DFT results

With DFT (r2SCAN), we obtain for Na8SF6 [#148] a mean electron effective mass of 0.51 electron masses.
Calculations on ScInCr2O8 [P-3m1] with LDA+U yield a computed smallest direct gap of 1.612 eV.
Calculations on cubic TiS2 (+3.38% [001]/[110] shear strain) with GFN1-xTB (tight binding) yield a computed smallest direct gap of 0.183 eV.
With r2SCAN-L, we obtain for HgCd2S2Te [#156] a computed band gap of 0.00 eV.
Calculations on YSb2O4Cl [#123] with hybrid DFT (HSE06) yield a computed smallest direct gap of 2.342 eV.
With DFT (LDA), we obtain for NbMoCo [#156] a density of states within about 0.2 eV of the Fermi level of 1.162 states/eV per atom, a mean Fermi velocity of 3.512 10⁵ m/s, a spin polarisation near the Fermi level of -8.49 % and a largest spin moment on one atom of 0.629 μB.
Calculations on CdHg3MgSe5 [#21] with hybrid DFT (HSE06) yield a volume of 28.7 Å³ per atom.
Calculations on RuPdGe2Si2 [#166] with DFT (r2SCAN) yield a volume of 16.4 Å³ per atom.
With DFT-PBEsol, we obtain for cubic perovskite SmNiO3 (initially P4/mmm) a volume of 10.4 Å³ per atom. As measured, SmNiO3 (Pnma) has a volume of 10.96 Å³/atom (diffraction).
With MACE-MPA-0 (machine-learned potential), we obtain for HfZr2N3 [#11] a formation energy of -1.78 eV per atom.
With optPBE-vdW, we obtain for InAl2B2Sb4P [#44] (lattice parameters set to InAl2B2Sb4As values) a hole mass (harmonic mean over directions) of 0.147 m_e.
Calculations on ZnAl4As4S [#160] (under biaxial strain of -3.6% in the (0001) plane, other dimensions fixed) with MS2 yield a mean electron effective mass of 0.33 electron masses.
Calculations on TaRhCoCd [#119] with DFT (r2SCAN) yield a volume of 14.9 Å³ per atom.
Calculations on NbSn2Se6 [#12] (lattice parameters set to NbSn2S6 values) with HSE06+D3(BJ) yield a computed band gap of 0.00 eV.
Calculations on ZnAl2SnN4 [#6] (under biaxial strain of +2% in the (001) plane, other dimensions fixed) with DFT (r2SCAN) yield an energy relative to the unstrained cell of 12.12 meV/atom and a mean in-plane stress, positive in tension of 8.071 GPa.
With DFT (LDA), we obtain for Hf4AuCu2Ga [#166] a density of states within about 0.2 eV of the Fermi level of 0.926 states/eV per atom.
With hybrid DFT (HSE06), we obtain for Cs2UO4 [#65] (+1% [100] uniaxial strain) a computed smallest direct gap of 4.023 eV, an energy relative to the unstrained cell of 0.176 meV/atom and a uniaxial stress, positive in tension of 0.173 GPa.
Calculations on YScAl4N6 [#6] (-1.2% [001] uniaxial strain) with GLLB-SC yield a computed smallest direct gap of 2.964 eV.
With hybrid DFT (HSE06), we obtain for PbHfS3 [R3m] a density of 6.343 g/cm³, a mean distance to the nearest neighbour of 2.521 Å, a lattice constant a of 7.004 Å, a lattice constant c of 8.908 Å and a shortest distance from Pb to another atom of 2.782 Å. Experiment gives PbHfS3 (orthorhombic, Pnma) a density of 6.84 g/cm³ (X-ray density).
Calculations on Ta4AlSn [#97] with DFT (r2SCAN) yield a volume of 18.2 Å³ per atom.
With DFT-PBEsol, we obtain for LaAuSn [#186] a volume of 25.2 Å³ per atom.
With MS-PBEl, we obtain for Fe5Sn [P-3m1] a computed band gap of 0.00 eV.
Calculations on P4S9 [P21/c] (+1% uniaxial strain along [100]) with HSE06+D3(BJ) yield a volume of 23.8 Å³ per atom. In experiments on unstrained P4S9 (P21/c), the volume is 25.03 Å³/atom (diffraction).
Calculations on UBC [Cmcm] with PET-OMat-S (machine-learned potential) yield a lowest optical phonon at the zone centre (negative if imaginary) of 117.8 cm⁻¹.